Calculated properties

Cs on the Ba site in Ruddlesden-Popper Ba<sub>2</sub>ZrO<sub>4</sub> in I4/mmm (1 out of 10) was studied in BEEF-vdW (remark: doubtful: it includes the strain energy of another functional's geometry), where its substitution energy equals 4.45 eV.
Within r2SCAN, the (001) surface of VNbO4 in I41/a (7.6 Å film) is found to have an electron affinity of 4.70 eV.
Within LDA+U, a sheet of TlCrO2Cl2 in Pmm2 (2 layers) is found to have a largest spin moment on one atom of 2.958 μB.
The (1 0 0) surface of V<sub>3</sub>C in Pmmn (film thickness 10.4 Å) was studied in TM (remark: doubtful: it includes the strain energy of another functional's geometry), where its surface energy equals 3.09 J/m².
Within PBEsol, the (1 1 0) surface of MgCu<sub>2</sub>SiS<sub>2</sub>Se<sub>2</sub> in Fmm2 (film thickness 13.8 Å) is found to have a computed smallest direct gap of 1.175 eV.
In experiments on RuSi4P4 (P1), the optical gap is 1.9 eV (at an unstated temperature, by diffuse reflectance). Within PBEsol, RuSi<sub>4</sub>P<sub>4</sub> in P1 is found to have a computed widest gap near the Fermi level of 1.338 eV and a computed gap between filled and empty levels of 1.338 eV.
Within r2SCAN, a neutral N interstitial in Ga3NAsSb in Cm (36-atom cell) is found to have a density of states within about 0.4 eV of the Fermi level of 0.118 states/eV per atom.
Within HSEsol, the (1 0 0) surface of Ni<sub>6</sub>GeTe<sub>2</sub> in I4mm (film thickness 3.7 Å) is found to have a work function of 4.76 eV.
The (100) surface of LaIrAuGa2 in P4/nmm (8.6 Å film) was studied in HSE06 (remark: doubtful: it includes the strain energy of another functional's geometry), where its surface energy equals 1.04 J/m².
TlAsP<sub>2</sub>Se<sub>6</sub> in P2<sub>1</sub> was studied in PBEsol, where its mean electron effective mass equals 0.35 electron masses.
The (0 1 0) surface of CeRuSn in C2/m (film thickness 4.8 Å) was studied in r2SCAN, where its work function equals 3.88 eV.
Ru on the Fe site in CuAl2-type FeGe<sub>2</sub> (1 out of 8) was studied in r2SCAN+rVV10, where its density of states within about 0.4 eV of the Fermi level equals 0.409 states/eV per atom, its spin polarisation near the Fermi level equals -9.76 %, its net spin moment of the cell equals 11.94 μB and its largest spin moment on one atom equals 2.076 μB.
Within rev-vdW-DF2, VMo<sub>2</sub> in I4/mmm (remark: doubtful: it includes the strain energy of another functional's geometry) is found to have a formation energy of -0.12 eV per atom.
Within HSE12, the (001) surface of TiCo in Cmcm (7.9 Å film) (remark: doubtful: it includes the strain energy of another functional's geometry) is found to have a surface energy of 2.70 J/m².
Within r2SCAN, Te substituting for Ta in Ba2LaTaO6 in R-3 (1 in 4) is found to have a lattice constant a of 6.173 Å, a lattice constant c of 14.85 Å, a mean distance from the doped site to its 6 nearest neighbours of 2.062 Å and a change in volume per atom of 0.818 %.
Within HSEsol, LaScC in Pmmn is found to have a density of states within about 0.4 eV of the Fermi level of 0.622 states/eV per atom.
Within r2SCAN, Ag on the Cu site in Pd<sub>5</sub>CuIn<sub>2</sub> in Pbam (1 out of 4) is found to have a lattice constant a of 5.572 Å, a lattice constant b of 11.05 Å, a lattice constant c of 4.105 Å, a mean distance from the doped site to its 12 nearest neighbours of 2.848 Å and a change in volume per atom of 1.065 %.
Within MACE-MPA-0 (machine-learned potential), Nb on the In site in cubic InN (1 out of 16) is found to have a substitution energy of -1.11 eV.
Within PBEsol, Zr<sub>3</sub>Au<sub>3</sub>Cu<sub>2</sub> in P-62m is found to have a lowest optical phonon at the zone centre (negative if imaginary) of 74.40 cm⁻¹.
Within rMS-RPBEl, the (11-20) surface of RuPt in P-6m2 (6.9 Å film) is found to have a surface energy of 2.54 J/m².
Ni on the In site in In<sub>2</sub>Ge<sub>2</sub>O<sub>7</sub> in Fd-3m (1 out of 8) was studied in HSE06, where its lattice constant a equals 9.681 Å, its mean distance from the doped site to its 2 nearest neighbours equals 1.990 Å and its change in volume per atom equals -1.142 %.
A sheet of Mo2S2SeTe in C2/m (2 layers) was studied in rVV10, where its computed band gap equals 1.01 eV.
The (1 1 0) surface of Y<sub>5</sub>Au<sub>4</sub>Al in P4/mmm (film thickness 10.1 Å) was studied in r2SCAN (remark: doubtful), where its density of states within about 0.2 eV of the Fermi level equals 0.736 states/eV per atom.
A neutral Zn-on-Al antisite (next to 6 Al and 6 Zn) in Zn2Al3 in P-3m1 (35-atom cell) was studied in r2SCAN, where its mean outward shift of the defect site's first shell of neighbours equals -0.013 Å and its largest shift of a host atom equals 0.014 Å.